Computed values

compound	space group	measured	theory	atomic volume [A^3/atom]
SrCa(CO3)2	Pmc2_1	volume 12.24 Å³/atom (diffraction)	r²SCAN	12
Cs5Nb2S4Br9	Immm	-	r2SCAN+rVV10	34
ZnV2O2F8	P-1	-	r2SCAN+rVV10	13
Ba3TaO6	C2/m	-	r²SCAN	18
Ac2BiIrO8	P-1	-	r²SCAN	16
ZnRe2O8	P-3m1	-	r2SCAN+rVV10	15
Pt2Sc2O7	Fd-3m	-	r²SCAN	11
BaNd2CuO5	P4/mbm	volume 14.49 Å³/atom (diffraction)	r²SCAN	15
Ag6SbAsS6	R3	-	r²SCAN	22
Ti8CO4	P-4m2	-	r²SCAN	12
PtZn3	I4/mmm	-	r²SCAN	14
ZnCrVO4	Imma	-	r2SCAN+U	10
Ba2BiInTe5	Cmc2_1	-	r2SCAN+rVV10	37
Ag2MnTeO6	R3	-	r2SCAN+U	13
BaAgSF	P4/nmm	-	r²SCAN	21
CsPHSe3	C2/m	-	r2SCAN+rVV10	27